{"compound": "antifluorite dimagnesium germanide", "space_group": "Fm3̄m, no. 225", "system": "lattice fixed to that of Mg₂Si", "method": "AM05", "remark": "without LO-TO splitting", "highest phonon wavenumber at q = 0 (without LO–TO splitting) [cm^-1]": 282}
{"compound": "Hg₂SSe", "space_group": "P4̄m2, no. 115", "system": "-0.5% strain applied along the [001] axis", "method": "r2SCAN", "minimum optical phonon frequency ω_min at the Γ point (imaginary modes negative) [cm^-1]": 14.45}
{"compound": "BiTaF8", "space_group": "Cmmm", "method": "PET-MAD-S 1.6+D3(BJ) (machine-learned potential)", "minimum optical phonon frequency ω_min at the Γ point (imaginary modes negative) [cm^-1]": -174.2}
{"compound": "germanium", "method": "LAK", "Voigt–Reuss–Hill shear modulus [GPa]": 52.88, "Young's modulus E in the Hill approximation [GPa]": 124.0, "c11 [GPa]": 116.3, "c12 [GPa]": 36.39, "c44 [GPa]": 63.78, "experimental value": "shear modulus = 56.46 GPa, Young's modulus = 137.1 GPa (diamond, single crystal, in the (111) plane), C11 = 129 GPa (single crystal, 300 K), C12 = 47.9 GPa (single crystal, 293 K, ultrasonic), C44 = 67 GPa (single crystal, 293 K, ultrasonic)"}
{"compound": "aluminum monophosphide", "space_group": "R3̄m, no. 166", "method": "PBE+D3(BJ)", "remark": "doubtful", "hole effective mass (harmonic mean over directions) [m_0]": 0.322}
{"compound": "tungsten molybdenum oxide (W₂MoO₉)", "space_group": "Cmmm, no. 65", "system": "+0.75% strain applied along the [010] axis", "method": "PBE", "cell volume per atom [Å3/atom]": 15.4}
{"compound": "Pt₂VSe₄Te₂", "space_group": "P3̄m1, no. 164", "method": "vdW-DF-cx", "magnetization M [μB/atom]": 0.16}
{"compound": "KLaHfNbO6", "space_group": "F-43m", "system": "at 2.5 GPa", "method": "PBEsol", "electronic DOS in a window of about ±0.2 eV centered on the Fermi energy [states/eV per atom]": 0.246}
{"compound": "K2CuCl4", "space_group": "P4/mmm", "system": "on the lattice of K2PdCl4", "method": "r²SCAN+rVV10", "remark": "doubtful", "hole effective mass (harmonic mean over directions) [m_0]": 1.760}
{"compound": "α-TeVO₄", "space_group": "P2₁/c, no. 14", "system": "+3% strain applied along the [100] axis", "method": "PET-OMat-S (machine-learned potential)", "cell volume per atom [Å3/atom]": 13.5, "experimental value": "unstrained TeVO4 (P21/c): volume = 13.41 Å³/atom (diffraction)"}
{"compound": "Si₅C₃Ge₂", "space_group": "P3m1, no. 156", "method": "PBEsol", "formation energy [eV per atom]": 0.11}
{"compound": "CoMnGeSi", "space_group": "P2₁, no. 4", "system": "+2% biaxial (001) strain at constant perpendicular cell length", "method": "MACE-MPA-0 (machine-learned potential)", "energy relative to the unstrained structure [meV per atom]": 9.593, "avg. in-plane stress (+ = tension) [GPa]": 6.041}
{"compound": "GeSSe", "space_group": "I212121", "method": "LDA", "remark": "doubtful: it relaxed to a cell whose proportions differ from the given one's by over 8%; without LO-TO splitting", "highest phonon wavenumber at q = 0 (without LO–TO splitting) [cm^-1]": 384}
{"compound": "magnesium cadmium zinc sulfide (MgCdZnS₃)", "space_group": "P3m1, no. 156", "method": "r²SCAN+D3(BJ)", "calculated band gap [eV]": 2.08}
{"compound": "zinc telluride", "method": "PET-OMAD-S (machine-learned potential)", "cell volume per atom [Å3/atom]": 28.0, "experimental value": "volume = 28.08 Å³/atom (diffraction)"}
{"compound": "CdSiCS", "space_group": "P3m1, no. 156", "system": "-0.5% strain applied along the [0001] axis", "method": "PW91", "hole effective mass (harmonic mean over directions) [m_0]": 0.485}